DFT results

We ran GGA-PBEsol on barium ferroniobate (Ba2FeNbO6) (space group P4/mmm) ((110) plane strained biaxially by -3%) (remark: not the ground state) and found that its net magnetic moment μ is 0.36 μB/atom.

When hcp metallic silver (space group P63/mmc) ((11-20) plane strained biaxially by +1.5%) is calculated with SCC-DFTB (tight binding), the N(E) within ~0.2 eV of E_F is 0.350 states/eV per atom, the mean magnitude of the group velocity on the Fermi surface is 11.29 10⁵ m/s, the total energy per atom referenced to zero strain is 2.554 meV atom⁻¹ and the ⟨σ_∥⟩ (tension positive) is 1.061 GPa.

We ran PBE+D3(BJ) on orthorhombic MgGeN2 (space group Pna21) (-1% biaxial strain in the (001) plane) and found that its atomic volume is 11.9 Å3/atom.

We ran GGA-PBE on Zn5S3SeTe (space group R3m) ((0001) plane strained biaxially by -3.6%) and found that its unit-cell parameter a is 3.852 Å, its lattice constant c is 50.17 Å, its mass per unit volume is 4.864 g/cc, its mean nearest-neighbour (NN) spacing is 2.375 Å, its minimum first-shell distance around Zn is 2.321 Å and its distance from zinc to the furthest atom in its first coordination sphere is 2.651 Å.

We ran MEAM (force field) on Ni6CoMn (space group P4/mmm) (uniaxial [001] strain of -1.5%) and found that its atomic volume is 11.1 Å3/atom.

We ran SevenNet-0+D3(BJ) (machine-learned potential) on SnMg2SiO6 (space group R3) and found that its E_f is -2.50 eV/atom.

When NbAgLi2O4 (space group P-6m2) is calculated with r²SCAN, the calculated energy band gap is 0.00 eV.

We ran PBE+D3(BJ) on ReMoSe4 (space group P-6m2) (at p = 6 GPa) and found that its N(E) within ~0.2 eV of E_F is 0.459 states/eV per atom.

When Al2YSc3N6 (space group C2/m) is calculated with GGA-PBEsol, the bulk modulus B_0 is 203 GPa.

When ZnMgTe2 (space group P-4m2) is calculated with DFT-LDA (remark: doubtful; without LO-TO splitting), the highest Γ-point phonon frequency is 299 cm-1.

When ZnFe2LiAs2 (space group P4mm) (+2% strain along [001], no Poisson relaxation) is calculated with GGA-PBEsol, the N(E) within ~0.2 eV of E_F is 0.621 states/eV per atom, the total energy per atom referenced to zero strain is 3.397 meV atom⁻¹ and the uniaxial stress (tension positive) is 3.636 GPa.

When In2Pd3Ag3Au2 (space group Pm) (ordered, space group Pm, 67% unlike pairs) is calculated with GGA-PBEsol, the unit-cell parameter a is 5.029 Å, the b is 3.021 Å, the lattice constant c is 11.29 Å, the mass per unit volume is 12.37 g/cc, the mean nearest-neighbour (NN) spacing is 2.761 Å and the cell angle beta (conventional cell) is 97.36 degrees.

We ran DFT-LDA on PbSi4C4Sn (space group R3m) (remark: doubtful) and found that its N(E) within ~0.2 eV of E_F is 0.153 states/eV per atom.

When Zn2CdMgO4 (space group Amm2) (uniaxial [010] strain of +0.8%) is calculated with GGA-PBEsol, the lowest zone-center optical phonon frequency (negative if imaginary) is 44.23 cm-1.

When Ni6BSn2 (space group P-62m) is calculated with DFT-LDA, the E_f is -0.23 eV/atom.

When TaVGe2 (space group R-3m) (using the VTaSi2 cell parameters) is calculated with GGA-PBE, the mean nearest-neighbour (NN) spacing is 2.484 Å and the ⟨d_NN⟩ (Ge site, 6-fold coordination) is 2.515 Å.

When orthorhombic zinc silicon nitride (space group Pna21) ((001) plane strained biaxially by +1%) is calculated with GGA-PBEsol, the hole effective mass (harmonic mean over directions) is 1.125 mₑ, the total energy per atom referenced to zero strain is 2.552 meV atom⁻¹ and the ⟨σ_∥⟩ (tension positive) is 4.428 GPa.

We ran optB88-vdW on NiRu2Ge2Si (space group P3m1) (at p = 3 GPa) and found that its N(E) within ~0.2 eV of E_F is 0.954 states/eV per atom.

When SnRuSr2O6 (space group C2/m) ((100) biaxial strain, ε_∥ = +2%, ε_⊥ = 0) is calculated with MACE-MPA-0 (machine-learned potential), the total energy per atom referenced to zero strain is 10.41 meV atom⁻¹ and the ⟨σ_∥⟩ (tension positive) is 5.959 GPa.

When Tl3AsSe3 (space group R3m) is calculated with r²SCAN (remark: without LO-TO splitting), the highest Γ-point phonon frequency is 243 cm-1.

We ran PBEsol+D3(BJ) on Sn2Ga3Ag3 (space group Pmm2) (at p = 2 GPa) and found that its calculated energy band gap is 0.00 eV.

Experimentally, GeO2 (P42/mnm) at ambient pressure has a static permittivity of 14.5 (single crystal, in the basal plane, infrared reflectance). We ran DFT-LDA on rutile germanium(IV) oxide (space group P42/mnm) (at p = 4 GPa) and found that its ε(0) is 12.4.

We ran GGA-PBEsol on TaOTe (space group Pmn21) and found that its atomic volume is 17.6 Å3/atom.

We ran DFT-LDA on MgNaP (space group P63mc) (remark: doubtful) and found that its mean electronic dielectric constant ε_∞ is 7.474 and its directionally averaged long-wavelength refractive index is 2.734.